Crystal & Space group & System & Method & Result & experiment \\
\hline
β′-AgZn & Pm-3m & - & LDA+SOC & density of states within about 0.2 eV of the Fermi level 0.242 states/eV per atom; mean Fermi velocity 14.63 10⁵ m/s & - \\
YPd2P2 & P4/nmm & - & HSE06 & calculated band gap 0.00 eV & - \\
tetragonal InAu$_{2}$Gd$_{2}$ & P4/mbm & - & PET-OMat-S (machine-learned potential) & shear modulus (Hill average) 21.97 GPa; Young's modulus (Hill average) 59.58 GPa; elastic constant C11 89.74 GPa; elastic constant C12 62.54 GPa; elastic constant C13 58.88 GPa; elastic constant C33 82.34 GPa & - \\
rhombohedral RhLa$_{2}$CaO$_{6}$ & R$\bar{3}$ & - & PBEsol & elastic constant C13 74.65 GPa; elastic constant C33 175.7 GPa; elastic constant C44 36.26 GPa; largest spin moment on one atom 0.539 μB; Poisson's ratio (Hill average) 0.339; longitudinal speed of sound in a polycrystal 5.315 km/s & - \\
orthorhombic PbCuNi$_{2}$ & Pmmn & - & mBEEF & energy of formation 0.13 eV/atom & - \\
monoclinic Au$_{2}$Ag$_{3}$Pd$_{5}$Mg$_{2}$ & Cm & under 2.5 GPa & r2SCAN & volume 15.8 Å³/atom & - \\
CuMoO4 & P4/nbm & - & r2SCAN & volume 10.5 Å³/atom & CuMoO4 (P-1): volume 11.13 Å³/atom (diffraction) \\
rock-salt YN & - & +1.5% strain applied along the [001] axis & PBEsol & volume 14.4 Å³/atom & unstrained YN (Fm-3m): volume 14.65 Å³/atom (diffraction) \\
monoclinic TiCr$_{2}$Te$_{2}$Se$_{2}$ & Cm & -1% strain applied along the [100] axis & PBEsol & net moment 0.92 μB/atom & - \\
D019 Fe$_{3}$Ge & - & - & PBEsol & density of states within about 0.2 eV of the Fermi level 0.718 states/eV per atom; spin polarisation near the Fermi level -25.97 %; largest spin moment on one atom 2.077 μB & ordered moment 2 μB (hexagonal kagome, Mn3Sn type, for Fe) \\
orthorhombic CBrN & Imm2 & - & rVV10 & lowest optical phonon at the zone centre (negative if imaginary) 115.8 cm⁻¹ & - \\
triclinic C$_{18}$H$_{4}$Cl$_{4}$As$_{4}$S$_{4}$ & P$\bar{1}$ & - & rVV10 & volume 15.9 Å³/atom & - \\
monoclinic CdLi$_{4}$N$_{2}$ & C2/m & biaxially strained by +2.4% in the (0001) plane, cell otherwise fixed & r2SCAN & mean distance to the nearest neighbour 2.065 Å; shortest distance from Li to its first shell of neighbours 2.026 Å; longest distance from Li to its first shell of neighbours 2.535 Å & - \\
tetragonal Sn$_{2}$Ir$_{2}$La & I4/mmm & - & r2SCAN & volume 22.1 Å³/atom & - \\
cubic LaC$_{2}$ & Fm$\bar{3}$m & - & HSE06 & volume 17.6 Å³/atom & LaC2 (I4/mmm): volume 16.95 Å³/atom (diffraction) \\
rhombohedral GaNb$_{4}$C$_{2}$ & R$\bar{3}$m & - & PBEsol & bulk modulus 204 GPa & - \\